Simulation summary

CrP (P-6m2, #187) | r2SCAN | net moment: 0.00 μB per atom
PdBr2 (Pnnm) | r2SCAN+rVV10 | calculated least direct gap: 0.87 eV
Zn4Si4Sb3As5 (P1, #1) | r2SCAN | hole mass in the lightest direction: 0.22 mₑ | hole mass in the heaviest direction: 0.40 mₑ | density-of-states mass of the holes: 0.38 mₑ | holes' distance to the next band at their edge: 0.10 eV | holes' least distance to the next band, among the states near their edge: 0.03 eV | distance from the holes' edge to the other spin's: 0.00 eV
Zr5Rh3S (P6_3/mcm, #193) | r2SCAN | density: 7.98 g/cm³ | energy above competing phases: 77 meV/atom | cohesive energy: 6.23 eV/atom | states at Fermi level: 0.68 per eV per atom
LiCu2VS4 (P-42m) | r2SCAN | density: 3.13 g/cm³ | energy above competing phases: 13 meV/atom | cohesive energy: 4.12 eV/atom
CsNa2Ag3P2 (R-3m), temperature: 300 | Boltzmann equation in PET-MAD (on a structure that the potential relaxed and DFT didn't) | mean lattice thermal conductivity at 300 K by the Boltzmann equation in a learned potential: 0.60 W/(m K) | lattice thermal conductivity in its best direction at 300 K by the Boltzmann equation in a learned potential: 0.70 W/(m K) | lattice thermal conductivity in its worst direction at 300 K by the Boltzmann equation in a learned potential: 0.50 W/(m K) | ratio of the best direction's lattice thermal conductivity to the worst's at 300 K by the Boltzmann equation in a learned potential: 1.39 | mean lattice thermal conductivity with one isotope of each element at 300 K by the Boltzmann equation in a learned potential: 0.60 W/(m K) | mean width of the phonons, as a share of their frequency, at 300 K by the Boltzmann equation in a learned potential: 6.2 %
Zr2Sn (P4/nmm, #129) | PBE | volume: 23.1 Å³ per atom
ZrTe5 (Cmcm) | optB86b-vdW | calculated band gap: 0.00 eV [lab value: band gap 0.04 eV (255 K, ARPES)]
PtI2 (Pnma, #62) | r2SCAN+rVV10 | hole mass in the heaviest direction: 1.72 mₑ | density-of-states mass of the holes: 2.37 mₑ | holes' distance to the next band at their edge: 0.00 eV | holes' least distance to the next band, among the states near their edge: 0.00 eV | limited density-of-states mass of the electrons: 3.00 mₑ
GaTeCl (Pnnm, #58) | a calculation of effective masses (r2SCAN on HSE06+D3's structure, without spin-orbit coupling) | mean hole mass: 0.46 mₑ | density-of-states mass of the electrons: 1.41 mₑ | electron mass in the lightest direction: 0.20 mₑ | electron mass in the heaviest direction: 3.59 mₑ | electrons' distance to the next band at their edge: 0.17 eV | density-of-states mass of the holes: 0.68 mₑ
TaSe2S (P2_1/m, #11) | r2SCAN+rVV10 | volume: 20.3 Å³ per atom
Na2CdSiS4 (I-4) | r2SCAN (remark: without LO-TO splitting) | top optical phonon: 513 cm⁻¹
LiZnGe (P-6m2, #187) | r2SCAN | resistivity at 300 K of a square wire 8 nm wide in r2SCAN: 34.6 μΩ cm
KSn2Br5 (I4/mcm) | HSE06 | calculated band gap: 3.06 eV
Ca2ScSbO6 (R3, #146) | r2SCAN | volume: 12.4 Å³ per atom
AlTaO4 (Pbcn) | r2SCAN (remark: without LO-TO splitting) | top optical phonon: 870 cm⁻¹
BaPtAs (P6_3/mmc, #194) | linear response in PBEsol | electron-phonon coupling λ: 1.01
ThOsP (I4_1md, #109) | r2SCAN | energy of formation: -0.96 eV per atom
CsLiPb2Te3 (R3m, #160) | r2SCAN | volume: 36.6 Å³ per atom
YAuSn (P6_3mc, #186) | r2SCAN | spin polarisation of the current, negative for the minority spin: 0.0 % | lowest plasma frequency of any direction: 1.01 eV | highest plasma frequency of any direction: 1.75 eV | resistivity times mean free path: 115.8 10⁻¹⁶ Ω m² | resistivity times mean free path, along the best axis: 97.3 10⁻¹⁶ Ω m² | resistivity times mean free path, along the worst axis: 187.4 10⁻¹⁶ Ω m²
LiAlSn2As4 (Pc, #7) | r2SCAN | energy of formation: -0.35 eV per atom
YbRhIn5 (P4/mmm) | r2SCAN | phonon-limited resistivity at 300 K along the best direction: 11.71 μΩ cm
LaScO3 (R3c, #161) | r2SCAN | electronic permittivity: 4.65 | lowest optical vibration at Γ: 51 cm⁻¹ | highest vibration at Γ, with the longitudinal shift: 693 cm⁻¹ | mean frequency of the polar vibrations: 83 cm⁻¹
La5MgPdCu (Amm2, #38) | r2SCAN | largest atomic moment: 0.07 μB | magnetisation: 0.03 T | size of the spin polarisation at Fermi level: 4 % | lead of parallel spins over the best other order: 2 meV per magnetic atom